{"formula": "cubic NaRa2OsO6", "sg": "No. 225", "xc": "r2SCAN", "cell volume per atom [Å3/atom]": 15}
{"formula": "orthorhombic MnCl2", "sg": "No. 62", "xc": "r²SCAN+U+rVV10", "cell volume per atom [Å3/atom]": 23}
{"formula": "orthorhombic Na2CoCl4", "sg": "No. 62", "xc": "r²SCAN+rVV10", "cell volume per atom [Å3/atom]": 24}
{"formula": "tetragonal Zr2RuPtBi2", "sg": "No. 122", "xc": "r2SCAN", "cell volume per atom [Å3/atom]": 22}
{"formula": "rhombohedral Ge3As2Te6", "sg": "No. 166", "xc": "r²SCAN+D4", "cell volume per atom [Å3/atom]": 27}
{"formula": "hexagonal CaThF6", "sg": "No. 187", "xc": "HSE06", "cell volume per atom [Å3/atom]": 13}
{"formula": "tetragonal Cs2VBr6", "sg": "No. 139", "xc": "r²SCAN+U", "cell volume per atom [Å3/atom]": 35}
{"formula": "CrI2", "sg": "Pbcn", "xc": "r²SCAN+rVV10", "cell volume per atom [Å3/atom]": 31, "experiment": "CrI2 (Cmc21): volume 33.43 Å³/atom (diffraction)"}
{"formula": "tetragonal Na2MgGe5", "sg": "No. 122", "xc": "r2SCAN", "cell volume per atom [Å3/atom]": 22}
{"formula": "tetragonal PbCrO4", "sg": "No. 141", "xc": "PBE", "cell volume per atom [Å3/atom]": 16, "experiment": "PbCrO4 (P21/c): volume 14.67 Å³/atom (diffraction)"}
{"formula": "CsSrBi", "sg": "P-62m", "xc": "r²SCAN+rVV10", "cell volume per atom [Å3/atom]": 46}
{"formula": "orthorhombic Eu2Pd5AuH", "sg": "No. 38", "xc": "r2SCAN", "cell volume per atom [Å3/atom]": 17}